{"compound": "Sr4Sb2S", "space_group": "I4/mmm", "method": "HSEsol", "computed electronic band gap [eV]": 1.34}
{"compound": "PbO", "space_group": "Amm2", "method": "evGW@r2SCAN", "computed electronic band gap [eV]": 2.18, "experiment": "PbO (litharge (α, tetragonal), P4/nmm): band gap 1.9 eV"}
{"compound": "Na2LiAu3C6", "space_group": "R32", "method": "hybrid DFT (HSE06)", "computed electronic band gap [eV]": 2.85}
{"compound": "TiMoSi2C4", "space_group": "P3m1", "method": "DFT (r2SCAN)", "computed electronic band gap [eV]": 0.00}
{"compound": "SrAg2GeO4", "space_group": "I222", "method": "hybrid DFT (HSE06)", "computed electronic band gap [eV]": 1.10}
{"compound": "CoPdAu2In", "space_group": "P3m1", "system": "-2% uniaxial strain along [0001]", "method": "hybrid DFT (HSE06)", "computed electronic band gap [eV]": 0.00}
{"compound": "BiSF", "space_group": "P3m1", "method": "TASK", "computed electronic band gap [eV]": 2.37}
{"compound": "orthorhombic PdSi", "system": "+2.25% uniaxial deformation along [010]", "method": "optB88-vdW", "computed electronic band gap [eV]": 0.00, "experiment": "unstrained PdSi (B31, Pnma): band gap 0 eV (a metal, no gap)"}
{"compound": "HgAlSbS", "space_group": "R3m", "method": "hybrid DFT (HSE06)", "computed electronic band gap [eV]": 0.43}
{"compound": "NaHCl2", "space_group": "Pnnm", "system": "+3% uniaxial deformation along [010]", "method": "hybrid DFT (HSE06)", "computed electronic band gap [eV]": 6.83}
{"compound": "C10H24P2O4", "space_group": "C2/m", "system": "+1% uniaxial deformation along [001]", "method": "TM", "computed electronic band gap [eV]": 3.39}
{"compound": "CsMg2Pb2As3", "space_group": "Pmmm", "system": "in the CsMg2Cd2As3 lattice", "method": "hybrid DFT (HSE06)", "computed electronic band gap [eV]": 0.00}
{"compound": "CaInGaTe4", "space_group": "I-4", "method": "DFT (PBEsol)", "computed electronic band gap [eV]": 0.63}
{"compound": "MgCdZn4Te6", "space_group": "P3m1", "method": "hybrid DFT (HSE06)", "computed electronic band gap [eV]": 1.86}
{"compound": "AlGaO3", "space_group": "C2/c", "system": "under biaxial strain of -0.8% in the (001) plane", "method": "hybrid DFT (HSE06)", "computed electronic band gap [eV]": 4.96, "experiment": "AlGaO3 (alloy, R-3c): band gap 6.45 eV (film, XPS energy-loss onset)"}
{"compound": "Rb2MnH4", "space_group": "I4/mmm", "system": "in the Rb2MgH4 lattice", "method": "BEEF-vdW", "remark": "doubtful: so small a gap may close between the k-points", "computed electronic band gap [eV]": 0.05}
{"compound": "AgAlO2", "space_group": "Pna21", "system": "+1% biaxial strain in the (001) plane, other dimensions held", "method": "hybrid DFT (HSE06)", "computed electronic band gap [eV]": 2.37, "experiment": "AgAlO2 (Pna21): optical gap 2.8 eV (give or take 0.1, at an unstated temperature, by diffuse reflectance, on a powder)"}
{"compound": "C18H14O2S2", "space_group": "P-1", "system": "under 4 GPa", "method": "HISS", "computed electronic band gap [eV]": 1.14}
{"compound": "α-CO", "space_group": "P213", "system": "-3.6% [001] uniaxial strain, lateral dimensions fixed", "method": "r2SCAN+D3(BJ)", "remark": "doubtful: the cells may differ in a second way, such as a distortion that only some of them made, so their differences needn't come from the stated change", "computed electronic band gap [eV]": 6.29}
{"compound": "Sn2TiS4Se2", "space_group": "P3m1", "method": "r2SCANh", "computed electronic band gap [eV]": 1.09}
{"compound": "SnS2", "space_group": "R-3m", "system": "-1.2% uniaxial strain along [1-100]", "method": "LDA (VWN)", "computed electronic band gap [eV]": 1.02, "experiment": "unstrained SnS2 (2H polytype, hexagonal layered, P-3m1): band gap 2.25 eV (single crystal, 300 K, FTIR optical absorption)"}
{"compound": "Nb8Rh", "space_group": "I4/mmm", "method": "hybrid DFT (HSE06)", "computed electronic band gap [eV]": 0.00}
{"compound": "ScCu2Zn", "space_group": "Fm-3m", "method": "DFT-LDA", "computed electronic band gap [eV]": 0.00}
{"compound": "HfMo2Mn", "space_group": "F-43m", "method": "DFT (PBEsol)", "computed electronic band gap [eV]": 0.00}
{"compound": "ordered InTa0.5Nb0.5O4", "space_group": "P2", "method": "HSE06@PBE", "computed electronic band gap [eV]": 5.27}
{"compound": "Ga4SnSb2Se", "space_group": "I-42m", "method": "SCAN", "computed electronic band gap [eV]": 0.00}
{"compound": "CaAg4P2", "space_group": "Cmmm", "method": "MS-PBEl", "computed electronic band gap [eV]": 0.00}
{"compound": "Co6NiGe4", "space_group": "P3m1", "method": "DFT (PBEsol)", "computed electronic band gap [eV]": 0.00}
{"compound": "HfAg", "space_group": "P4/nmm", "method": "HSEsol", "computed electronic band gap [eV]": 0.00}
{"compound": "CdTiO3", "space_group": "Pnma", "system": "+1.6% uniaxial strain along [001], other dimensions held", "method": "DFT (PBEsol)", "computed electronic band gap [eV]": 2.16, "experiment": "unstrained CdTiO3 (Pnma): band gap 2.8 eV (powder, diffuse reflectance)"}
{"compound": "La2Cu2Mg", "space_group": "Immm", "method": "DFT (r2SCAN)", "computed electronic band gap [eV]": 0.00}
{"compound": "Hf10PdPt", "space_group": "C2/m", "system": "in the Ti10PdPt lattice", "method": "r2SCAN+SOC", "computed electronic band gap [eV]": 0.00}